Calculations on SbTe2 (No. 12) with r2SCAN+D3(BJ) yield a volume of 34.0 A^3/atom.
With HSE06, we obtain for NiIn2 (No. 225) a density of states within about 0.2 eV of the Fermi energy of 0.348 states/eV per atom and an average band velocity magnitude at E_F of 12.44 10⁵ m/s.
With PBEsol, we obtain for MgAu2Al (No. 123) a density of states within about 0.2 eV of the Fermi energy of 0.260 states/eV per atom, an average band velocity magnitude at E_F of 12.22 10⁵ m/s, a Hill shear modulus of 31.43 GPa, a Hill Young's modulus E_H of 86.45 GPa, an elastic tensor component C11 of 180.8 GPa and an elastic tensor component C12 of 63.42 GPa.
Calculations on InAl3PAs3 (Pmm2) (-3% uniaxial strain along [010]) with LDA yield a calculated band gap of 0.92 eV.
With PET-OMAD-S (machine-learned potential), we obtain for Pb2AsI (No. 166) a volume of 31.8 A^3/atom.
Calculations on GaAl2PAs2 (P3m1) (+2.4% biaxial strain in the (0001) plane) with BLYP yield a calculated band gap of 1.09 eV.
Calculations on HfLuB4 (No. 47) with AM05 yield a density of states within about 0.2 eV of the Fermi energy of 0.192 states/eV per atom.
Calculations on Sr2CaTe3 (No. 164) with MACE-MPA-0 (machine-learned potential) yield a K_0 of 34 GPa.
With HSE03, we obtain for Ta4W (No. 166) a density of states within about 0.2 eV of the Fermi energy of 0.918 states/eV per atom.
With HSE03, we obtain for Cu3Au3Ga2 (No. 69) (remark: doubtful: it relaxed to a cell whose proportions differ from the given one's by over 8%) a density of states within about 0.4 eV of the Fermi energy of 0.244 states/eV per atom and an alloy formation enthalpy from the Pm-3m parent compounds Cu3Ga and Au3Ga of -36.29 meV per atom.
With PET-MAD-S 1.6 (machine-learned potential), we obtain for Hg3Be3Se4Te2 (No. 156) a ΔH_f of -0.39 eV per atom.
Calculations on Cd3Mn2SeTe4 (No. 119) with PET-OMat-S+D3(BJ) (machine-learned potential) (remark: not the ground state) yield an elastic tensor component C44 of 17.23 GPa, a ν_VRH of 0.372, a longitudinal sound velocity v_l (polycrystalline) of 3.268 km/s, a transverse elastic wave velocity in the polycrystal of 1.473 km/s and a θ_D from the mean sound velocity of 156.5 K.
Calculations on Cd3SSe2 (P3m1) with r²SCAN (remark: without LO-TO splitting) yield a maximum zone-center phonon frequency (no LO-TO splitting) of 288 cm⁻¹.
With PBEsol, we obtain for Hg2Zn4S5Se (No. 160) (ε_biax = +2% in the (0001) plane, all other strains zero) a total energy per atom referenced to zero strain of 7.779 meV per atom and a mean in-plane stress (negative in compression) of 2.764 GPa.
Calculations on Hf2Ti2Al3 (No. 191) with LDA yield a density of states within about 0.2 eV of the Fermi energy of 0.557 states/eV per atom.
In the lab, unstrained SiC (F-43m) shows a volume of 10.35 Å³/atom (diffraction). With PET-MAD-S 1.6 (machine-learned potential), we obtain for beta-SiC ((110) plane strained biaxially by +1.5%) a volume of 10.6 A^3/atom.
Experimentally, unstrained MgWO4 (wolframite, P2/c) has a band gap of 4.06 eV (direct, optical absorption). With HSE06, we obtain for wolframite-type MgWO4 (P2/c) (+1.6% biaxial strain in the (001) plane, other dimensions held) a calculated E_g (direct) of 4.890 eV.
With TASK, we obtain for RbAgSnCl6 (No. 149) (remark: doubtful) a hole effective mass m_h* harmonically averaged over directions of 6.093 m0.
Calculations on Al5P3BiSb (No. 160) with r²SCAN yield a volume of 24.3 A^3/atom.
Calculations on MoSSe (Pnma) (on the lattice of ZrSSe) with r²SCAN yield a density of states within about 0.4 eV of the Fermi energy of 0.844 states/eV per atom.
Calculations on CsAgS (No. 187) with MACE-MPA-0 (machine-learned potential) yield a Hill shear modulus of 11.85 GPa, a Hill Young's modulus E_H of 30.84 GPa, an elastic tensor component C11 of 57.24 GPa, an elastic tensor component C12 of 27.17 GPa, an elastic tensor component C13 of 8.55 GPa and an elastic tensor component C33 of 40.09 GPa.
With PBE0@PBE, we obtain for beta-NaS ((0001) plane strained biaxially by +3%) a calculated band gap of 3.20 eV.
With vdW-DF3-opt2, we obtain for Cu2TiP2 (No. 164) (remark: doubtful: it includes the strain energy of another functional's geometry) a ΔH_f of -0.53 eV per atom.
With PBEsol+SOC, we obtain for YZn3Co2 (No. 65) a density of states within about 0.2 eV of the Fermi energy of 0.728 states/eV per atom, a max. atomic spin moment m_s of 1.047 μB and a magnitude of the largest atomic orbital magnetic moment of 0.056 μB.
With SevenNet-l3i5 (machine-learned potential), we obtain for Ga2Al5P4Sb3 (No. 160) ((11-20) plane strained biaxially by +3%) a volume of 25.4 A^3/atom.
Calculations on Mg5S2Te3 (No. 119) with OFR2 yield a calculated E_g (direct) of 2.621 eV.
In experiments on unstrained NiSnF6 (R-3), the volume is 13.18 Å³/atom (diffraction). Calculations on NiSnF6 (R-3) (-2% uniaxial strain along [0001]) with r²SCAN yield a volume of 12.9 A^3/atom.
With PET-OMAD-S+D3(BJ) (machine-learned potential), we obtain for Bi3AlSe6 (R3m) a Hill shear modulus of 20.70 GPa, a Hill Young's modulus E_H of 54.39 GPa, an elastic tensor component C11 of 75.92 GPa, an elastic tensor component C12 of 39.76 GPa, an elastic tensor component C13 of 34.81 GPa and an elastic tensor component C33 of 69.04 GPa.
With HSE06, we obtain for BaPb2V6O18 (No. 5) an average distance d_avg from Ba to the 8 nearest atoms of 2.862 angstrom and an average distance d_avg from Pb to the 8 nearest atoms of 2.738 angstrom.
With PBEsol, we obtain for CdZn3S2Se2 (No. 38) a K_0 of 66 GPa.
With PBEsol, we obtain for TiNb2Ga (No. 123) (remark: doubtful: the cell is unstable against strain in DFT) an elastic tensor component C11 of 164.8 GPa, an elastic tensor component C12 of 221.2 GPa, an elastic tensor component C13 of 100.7 GPa, an elastic tensor component C33 of 256.7 GPa and an elastic tensor component C44 of 68.97 GPa.
With r²SCAN, we obtain for Li2GaRhO4 (No. 10) a hole effective mass m_h* harmonically averaged over directions of 1.994 m0.